## Li$_2$CuN (P$\bar{3}$m1, trigonal)
DFT (r2SCAN) results
elastic shear modulus: 47 GPa
Young's modulus: 119 GPa

## Ag$_4$Au$_9$ (Fm$\bar{3}$m, cubic), (110) face
DFT (r2SCAN) results
surface energy per unit area: 1.04 J m⁻²

## Sc2AsS (P4/nmm)
DFT (r2SCAN) results
K$_0$: 97 GPa

## β-magnesium arsenide (P$\bar{3}$m1, trigonal)
DFT (r2SCAN) results
formation energy from the elements: -0.76 eV per atom
lab value: Mg3As2 (cubic, Ia-3): formation enthalpy = -421 kJ/mol

## Cu$_2$Zn$_3$Br$_8$ (P$\bar{4}$, tetragonal)
r2SCAN+rVV10 results
elastic shear modulus: 9 GPa
Young's modulus: 23 GPa

## NiWN2 (P63/mmc)
DFT (r2SCAN) results
elastic shear modulus: 163 GPa
Young's modulus: 413 GPa

## HgVO$_3$ (P$\bar{1}$, triclinic), (1$\bar{1}$1) face
r2SCAN+rVV10 results
surface energy per unit area: 0.53 J m⁻²

## Ca$_2$Pd$_3$Ag$_{14}$ (R$\bar{3}$m, rhombohedral), (10$\bar{1}$4) face
DFT (r2SCAN) results
surface energy per unit area: 1.03 J m⁻²

## BeSc2Se4 (Fd-3m)
DFT (r2SCAN) results
elastic shear modulus: 39 GPa
Young's modulus: 100 GPa

## Cr$_2$B$_2$P (C2/m, monoclinic)
DFT (r2SCAN) results
formation energy from the elements: -0.21 eV per atom

## Ti13Ta3N16 (Pm-3m)
DFT (r2SCAN) results
magnetization M: 0.00 μB per atom

## Sr$_3$Lu$_4$O$_9$ (R3, rhombohedral)
DFT (r2SCAN) results
K$_0$: 125 GPa

## AgRh$_3$V$_2$O$_{10}$ (R$\bar{3}$m, rhombohedral)
r2SCAN+rVV10 results
elastic shear modulus: 19 GPa
Young's modulus: 53 GPa

## Sr4SnO6 (R-3c)
DFT (r2SCAN) results
magnetization M: 0.00 μB per atom

## Cu$_2$MgGeTe$_4$ (I$\bar{4}$, tetragonal)
DFT (r2SCAN) results
formation energy from the elements: -0.33 eV per atom

## ErPt (Pnma)
DFT (r2SCAN) results
formation energy from the elements: -1.44 eV per atom
lab value: formation enthalpy = -237 kJ/mol (powder, direct synthesis calorimetry)

## Sc$_4$O$_3$N$_2$ (Cmcm, orthorhombic), (001) face
DFT (r2SCAN) results
surface energy per unit area: 1.07 J m⁻²

## KAcTe$_2$ (R$\bar{3}$m, rhombohedral)
r2SCAN+rVV10 results
magnetization M: 0.00 μB per atom

## Sc2Au2B3 (P-3m1), no spin
DFT (r2SCAN) results
theoretical density: 9.28 g/cm³
cohesive energy: 5.44 eV per atom
Fermi-level density of states: 0.325 per eV per atom

## KU$_2$S$_2$F$_4$ (I4/mmm, tetragonal)
DFT (r2SCAN) results
theoretical density: 6.94 g/cm³
energy relative to the most stable decomposition products: -24 meV per atom
cohesive energy: 5.49 eV per atom
Fermi-level density of states: 0.62 per eV per atom

## Sr$_3$CaSe$_4$ (Cmmm, orthorhombic)
the Wannier-Mott model (on r2SCAN's masses and permittivity) results
remark: by the Wannier-Mott model
calculated excitonic binding energy entering the optical bandgap: 0.12 eV

## AgSc$_3$S$_4$Cl$_2$ (P1, triclinic)
DFT (r2SCAN) results
volume: 23.0 Å³/atom

## Co4Zn2N (Cmmm)
DFT (r2SCAN) results
theoretical density: 8.44 g/cm³
energy relative to the most stable decomposition products: 48 meV per atom
cohesive energy: 3.81 eV per atom
Fermi-level density of states: 0.41 per eV per atom

## CoIr (Pmma, orthorhombic)
DFT (r2SCAN) results
largest atom-resolved magnetic moment: 2.00 Bohr magnetons
magnetic polarization J: 0.00 T
magnitude of the spin polarization at the Fermi level: 0.00 %
ferromagnetic stabilization energy relative to the lowest competing magnetic order: -21 meV per magnetic atom

## Al$_2$Rh$_4$O$_9$ (P$\bar{3}$c1, trigonal)
hybrid DFT (HSE06) results
calculated minimum direct energy gap: 3.16 eV
theoretical density: 6.89 g/cm³
energy relative to the most stable decomposition products: 68 meV per atom

## HfW$_8$Al (P4/m, tetragonal)
DFT (r2SCAN) results
formation energy from the elements: 0.02 eV per atom

## AgCuAl2Te4 (I-4)
DFT (r2SCAN) results
theoretical density: 5.27 g/cm³
energy relative to the most stable decomposition products: 7 meV per atom
cohesive energy: 3.30 eV per atom

## CaFe4P2 (P42/mnm)
DFT (r2SCAN) results
theoretical density: 5.49 g/cm³
energy relative to the most stable decomposition products: 55 meV per atom
cohesive energy: 4.42 eV per atom
Fermi-level density of states: 0.44 per eV per atom

## ZnAu$_3$O$_4$ (R$\bar{3}$m, rhombohedral)
hybrid DFT (HSE06) results
calculated minimum direct energy gap: 1.93 eV

## pyrochlore Dy$_2$Mn$_2$O$_7$, (331) face
DFT (r2SCAN) results
remark: may be polar
surface energy per unit area: 1.55 J m⁻²

## CaPd$_4$Al (P6/mmm, hexagonal), (11$\bar{2}$0) face
DFT (r2SCAN) results
surface energy per unit area: 1.41 J m⁻²

## Ta3NbO4(AsO4)4 (P21), neutral O vacancy, O-rich
DFT (r2SCAN) results
ΔE$_f$: 2.10 eV